Simulation summary

formula  space group  method  result  measured
hexagonal cesium iron oxide Cs3FeO3  #189  r²SCAN  average volume per atom 24.8 Å3/atom  -
TaNiAl  Cmcm  r²SCAN  mass per unit volume 10.64 g/cm^3; ΔE vs. competing phases -11 meV per atom; E_coh per atom 5.89 eV/atom  -
trigonal SbAs2Se3Cl3  #157  HSE  calculated band-gap energy 2.39 eV  -
tetragonal silver indium ditelluride (AgInTe2)  #123  r²SCAN  average volume per atom 27.3 Å3/atom  AgInTe2 (I-42d): volume = 33.02 Å³/atom (diffraction)